Calculated properties

Q: What does PBE give for ZrNbSi2 [Pmc21]?
A: The formation energy is -0.74 eV per atom.

Task: estimate the B3LYP result for In5AlAs6 [P3m1, #156].
Answer: calculated bandgap 0.70 eV

Task: estimate the r2SCAN result for LaYAl2O6 [I-42m, #121] (uniaxially strained by +1.6% along [100]) (remark: doubtful).
Answer: orientationally averaged effective hole mass (harmonic average) 1.096 mₑ

Task: estimate the PET-OMat-S (machine-learned potential) result for TiV3Co4Si4 [Pm].
Answer: lowest optical-branch frequency at the BZ center (negative for an imaginary mode) 140.3 cm^-1

Task: estimate the GW (G0W0 from PBEsol) result for ScTlS2 [P63/mmc, #194] (under biaxial strain of +2.4% in the (10-10) plane).
Answer: calculated bandgap 1.47 eV
As measured, unstrained ScTlS2 (P63/mmc) has a band gap of 1.51 eV (optical).

Q: What does r2SCAN give for PbTi2SiO8 [P3m1, #156] (P = 4 GPa) (remark: doubtful)?
A: The orientationally averaged effective hole mass (harmonic average) is 1.376 mₑ.

Task: estimate the PET-MAD-S 1.6+D3(BJ) (machine-learned potential) result for ZrPI [P3m1, #156].
Answer: G_Hill 21.35 GPa, isotropic Young's modulus in the Voigt–Reuss–Hill (VRH) scheme 52.33 GPa, stiffness matrix element C11 98.03 GPa, stiffness matrix element C12 23.58 GPa, stiffness matrix element C13 7.82 GPa and stiffness matrix element C33 41.51 GPa

Q: What does r2SCAN give for Pr2TiAlO6 [R-3] (+0.5% uniaxial strain along [0001])?
A: The maximum site-projected spin moment is 2.141 Bohr magnetons.

Task: estimate the PBE result for NbMoN2 [Pmma, #51].
Answer: volume 10.5 Å³ per atom

Q: What does PBE give for LiNi6Al6 [P6/mmm, #191]?
A: The volume is 13.1 Å³ per atom.

Q: What does LDA give for Ge (P = 1.5 GPa)?
A: The Poisson's ratio (Hill) is 0.234, the isotropic aggregate VP is 5.213 km s⁻¹, the polycrystalline transverse sound velocity is 3.072 km s⁻¹ and the ΘD (elastic) is 362.3 K.
In experiments on Ge (Fd-3m) at ambient pressure, the Poisson's ratio is 0.28, the longitudinal speed of sound is 5.5 km/s (single crystal) and the Debye temperature is 360 K (approximate value). In experiments on Ge (cubic, Fd-3m) at ambient pressure, the transverse speed of sound is 3.2 km/s.

Q: What does SevenNet-0 (machine-learned potential) give for TiSiO4 [C2, #5] (remark: without LO-TO splitting)?
A: The maximum zone-center phonon frequency (no LO-TO splitting) is 1180 cm^-1.

Q: What does rSCAN give for AlVC2 [P3m1, #156]?
A: The density of states N(E) averaged over approximately EF ± 0.2 eV is 0.227 states/eV per atom.

Task: estimate the PBE+D3(BJ) result for BeCl2 [Fm-3m, #225].
Answer: crystallographic density Dx 2.547 g/cm³, average nearest-neighbor distance 2.567 Å, a-axis lattice constant 5.929 Å and minimum Be–neighbor distance d_min 2.567 Å
In the lab, BeCl2 (orthorhombic, Ibam) shows a density of 1.899 g/cm³ (298 K).

Task: estimate the RPBE result for a free-standing 2D crystal of WSSe (uniaxial ΔL/L0 = +2% along the in-plane direction orthogonal to a shortest lattice vector).
Answer: IP 5.24 eV

Q: What does PBE give for Cu3Ni [Pm-3m, #221]?
A: The calculated bandgap is 0.00 eV.
Experiment gives Cu0.75Ni0.25 (alloy, Fm-3m) a band gap of 0 eV (metallic, no gap).

Q: What does PBEsol give for a free-standing 2D crystal of GeSc2Te4?
A: The effective mass of electrons is 1.32 mₑ.

Task: estimate the MS2 result for Al2AsSb [P3m1] (remark: doubtful: it includes the strain energy of another functional's geometry).
Answer: formation energy -0.37 eV per atom

Task: estimate the PBE+D3(BJ) result for CuAu-ordered InGaP2.
Answer: volume 22.9 Å³ per atom

Task: estimate the MACE-MPA-0 (machine-learned potential) result for Ba2RuTaO6 [P4/mmm, #123].
Answer: G_Hill 71.40 GPa, isotropic Young's modulus in the Voigt–Reuss–Hill (VRH) scheme 185.8 GPa, stiffness matrix element C11 269.4 GPa, stiffness matrix element C12 107.8 GPa, stiffness matrix element C13 116.0 GPa and stiffness matrix element C33 198.7 GPa

Task: estimate the PET-OMat-S (machine-learned potential) result for Hf3N2O3 [Cmcm] (at 2 GPa).
Answer: volume 13.9 Å³ per atom

Q: What does PBE give for MgZnSe2 [P-4m2, #115] (under biaxial strain of +1% in the (100) plane, other dimensions fixed)?
A: The effective mass of electrons is 0.14 mₑ.

Task: estimate the PBE+D3(BJ) result for SnF2Br2 [Cmmm, #65] (at the lattice parameters of TiF2Br2).
Answer: calculated min. direct gap 1.335 eV

Task: estimate the LDA result for SnPtS4 [P3m1].
Answer: calculated min. direct gap 1.345 eV

Task: estimate the r2SCAN result for NaCoTiO4 [Pnma].
Answer: magnetic moment per atom 0.00 Bohr magnetons per atom

Q: What does PBEsol give for CdMnSe2 [C2/m, #12] (under biaxial strain of -1% in the (010) plane)?
A: The magnetic moment per atom is 0.00 Bohr magnetons per atom.

Task: estimate the GFN1-xTB (tight binding) result for SiSn [F-43m].
Answer: volume 27.5 Å³ per atom

Task: estimate the LAK result for TiNbN2 [I41/amd, #141] (remark: doubtful: it includes the strain energy of another functional's geometry).
Answer: formation energy -1.44 eV per atom

Q: What does PBE give for Cr3Ge [Pm-3m, #221] (under biaxial strain of -1.5% in the (111) plane) (remark: doubtful: the average over energy may be far from the value at the Fermi level itself, and can even change the other way)?
A: The density of states N(E) averaged over approximately EF ± 0.2 eV is 1.361 states/eV per atom.

Q: What does r²SCAN+rVV10 give for PbZnS2 [R-3m, #166]?
A: The effective mass of electrons is 0.22 mₑ.

Task: estimate the PET-OMat-S (machine-learned potential) result for layered LiNbO2 (under biaxial strain of +1% in the (11-20) plane).
Answer: volume 10.0 Å³ per atom
When unstrained LiNbO2 (P63/mmc) is measured, the volume is 9.66 Å³/atom (diffraction).

Q: What does PBEsol give for SnSrTi2O6 [P4mm, #99]?
A: The volume is 12.1 Å³ per atom.